SevenNet-0 (machine-learned potential) gives Mg4RhCd2Ag (R-3m) a bulk elastic modulus of 62 GPa.

GFN1-xTB (tight binding) gives WSe2 (P-6m2) (at 8 GPa) (remark: doubtful) a hole effective mass (harmonic mean over directions) of 0.634 mₑ. Measurements on WSe2 (monolayer, P63/mmc) find a hole mass of 0.45 m_e (monolayer, temperature dependence of Shubnikov-de Haas oscillation amplitude).

LC-ωPBE predicts that SiO2 (#1) has a calculated E_g (direct) of 13.23 eV. When SiO2 (P42/mnm) is measured, the optical gap is 8.75 eV (single crystal, 290 K, optical absorption threshold).

DFT (r2SCAN) predicts that Ni4V2Ge5 (#72) (+1% uniaxial strain parallel to [100]) has a d_max from Ge to its first coordination shell of 2.649 Å and an average Poisson strain of -0.283 %.

hybrid DFT (HSE06) predicts that Sn3CGe2 (#115) has a density of states within about 0.4 eV of the Fermi energy of 0.074 states/eV per atom.

MS-PBEl gives Sc2S2Se (Immm) a formation energy of -1.9 eV per atom.

r2SCAN+D3(BJ) predicts that C8H5NiS5 (#4) has a shortest Ni nearest-neighbour distance of 2.062 Å and a d_max from Ni to its first coordination shell of 2.131 Å.

PBEsol+DMFT predicts that FePt2Ga (#139) (-2% uniaxial strain parallel to [001]) has a largest paramagnetic-state d-shell local moment at long times of 2.702 Bohr magnetons and a largest unscreened (instantaneous) d-shell local moment of 2.854 Bohr magnetons.

DFT-PBEsol predicts that Hf3Ta2SbN6 (#156) (keeping the Hf3Ta2WN6 lattice) has a mean NN distance of 2.159 Å and an average distance from the Sb site to its 6 nearest neighbors of 2.493 Å.

RPA@r2SCAN predicts that LiLaNiSi (#216) has a formation energy of -0.4 eV per atom.

DFT (r2SCAN) gives La3Si2C2 (I4/mmm) an elastic stiffness c33 of 139.6 GPa, an elastic stiffness c44 of 19.08 GPa, a Poisson's ratio ν_H in the Hill approximation of 0.318, a longitudinal acoustic velocity (polycrystalline average) of 4.674 km s⁻¹, a transverse wave speed c_T in a polycrystalline solid of 2.415 km s⁻¹ and a θ_D from elastic constants of 288.7 K.

DFT (LDA) gives CFN (#129) (remark: doubtful) a hole effective mass (harmonic mean over directions) of 2.139 mₑ.